Computed values

With r²SCAN, we obtain for Pt₂Si [Fm-3m] a N(E) within ~0.2 eV of E_F of 0.536 states/eV per atom and an avg. Fermi velocity v_F of 5.334 10⁵ m/s.

With DFT-LDA, we obtain for Heusler Cu₂InLu (+2.25% [110]/[001] shear strain) a N(E) within ~0.2 eV of E_F of 0.333 states/eV per atom and an avg. Fermi velocity v_F of 7.134 10⁵ m/s.

With PBEsol+SOC, we obtain for HfSi₂Ti [Amm2] (at the lattice parameters of HfTiGe₂) a N(E) within ~0.2 eV of E_F of 0.524 states/eV per atom and an avg. Fermi velocity v_F of 3.773 10⁵ m/s.

With MS2, we obtain for W2MoGe2Si4 [C2/m] a N(E) within ~0.2 eV of E_F of 0.102 states/eV per atom.

With GGA-PBEsol, we obtain for AsFeRe [P-62m] (under an applied pressure of 10 GPa) a N(E) within ~0.2 eV of E_F of 0.710 states/eV per atom, a near-E_F spin polarization of 21.45 % and a largest on-site spin moment of 0.285 μ_B.

Calculations on CMoOW [P3m1] (at the lattice parameters of TaWCO) with r²SCAN yield a N(E) within ~0.2 eV of E_F of 0.390 states/eV per atom and an avg. Fermi velocity v_F of 2.599 10⁵ m/s.

As measured, Ba2FeO6W (I4/m) has an ordered moment of 3.49 μB (for Fe, 10 K, neutron powder diffraction). With LAK, we obtain for double perovskite Ba₂FeO₆W [Fm-3m] a N(E) within ~0.2 eV of E_F of 0.191 states/eV per atom, a near-E_F spin polarization of -100 % and a largest on-site spin moment of 3.878 μ_B.

Calculations on ScCo2 [Fd-3m] with r²SCAN yield a N(E) within ~0.2 eV of E_F of 0.968 states/eV per atom, a near-E_F spin polarization of -59.05 % and a largest on-site spin moment of 1.526 μ_B.

With GGA-PBEsol, we obtain for a two-dimensional crystal of NbSe₂ (strained +2.4% along both in-plane axes) a N(E) within ~0.2 eV of E_F of 0.911 states/eV per atom, a strain-induced change in total energy of 14.12 meV per atom and a mean normal membrane stress (tension positive) of 2.788 N/m.

Calculations on PdBi [P63/mmc] with DFT-LDA yield a N(E) within ~0.2 eV of E_F of 0.472 states/eV per atom.

With DFT-LDA, we obtain for N₂SnZn [P-6m2] a N(E) within ~0.2 eV of E_F of 0.158 states/eV per atom.

Calculations on BaAl4 [I4/mmm] with RPBE yield a N(E) within ~0.2 eV of E_F of 0.266 states/eV per atom.

With GGA-PBE, we obtain for HfMoSi₆Ta [P2] a N(E) within ~0.2 eV of E_F of 0.284 states/eV per atom.

Calculations on a two-dimensional crystal of MoSe₄Ta with GGA-PBEsol yield a N(E) within ~0.2 eV of E_F of 0.602 states/eV per atom.

Calculations on GeSbScTe₄ [R3m] ((0001) biaxial strain, ε = -0.8%) with DFT-LDA (remark: doubtful) yield a N(E) within ~0.2 eV of E_F of 0.102 states/eV per atom.

With rev-vdW-DF2, we obtain for NbS₆Sn₂ [P-3m1] (under an applied pressure of 3 GPa) a N(E) within ~0.2 eV of E_F of 0.257 states/eV per atom.